First-principles data

formula; space group; system; functional; computed Eg [eV]; measured
face-centered cubic copper (111) surface; -; 8.4 Å thick; DFT-PBEsol; 0.00; bulk Cu (Fm-3m): band gap 0 eV (a metal, no gap)
orthorhombic In5NP3As (010) surface; Imm2; 8.2 Å thick; DFT (LDA); 0.26; -
zinc-blende carborundum (110) surface; -; hydrogen-terminated film, 6.2 Å thick; optB88-vdW; 2.64; bulk SiC (3C, F-43m): band gap 2.3 eV (indirect)
Cu2Al3; -; (010)-oriented film, approx. thickness: 9 Å, orientation: {331} (parent cubic basis), substitution: Mg for outermost Al; optB88-vdW; 0.00; -
θ-Al2O3; C2/m; -; HSE06@PBE; 6.29; band gap 7.4 eV (θ)
SiO2; Cc; (010) surface, 4.4 Å film; HSE06@PBE; 7.31; bulk SiO2 (amorphous, fused silica): band gap 9.0 eV (298 K)
Mg6Al2ScGaO12; Pm; -; B3LYP; 5.36; -
triclinic Ba2Sr2Hf3ZrO12; P-1; -; DFT (r2SCAN); 4.24; -
orthorhombic NiCu2 (010) surface; Immm; 10.6 Å thick; vdW-DF-cx; 0.00; -
VS2; P63/mmc; sheet, 1 layer; PBE+D3(BJ); 0.00; -
monoclinic BiSb3Te6; Pm; -; HSEsol; 0.21; BiSb3Te6 (alloy, R-3m): band gap 0.17 eV (FTIR absorption edge)
tetragonal Sr2CuO2I2; I4/mmm; freestanding sheet, number of layers: 1; PBE+D3(BJ); 0.00; -
trigonal VSSe; P3m1; -; PBE+D3(BJ); 0.00; -
MgTaNbO6; P-421m; (101) surface, 8.4 Å film; DFT (LDA); 2.80; -
rhombohedral lanthanum(III) iodide; R-3; -; PBE+D3(BJ); 2.81; LaI3 (Cmcm): band gap 3.3 eV
CaPbSnHfO6; Pmm2; -; B3LYP; 5.14; -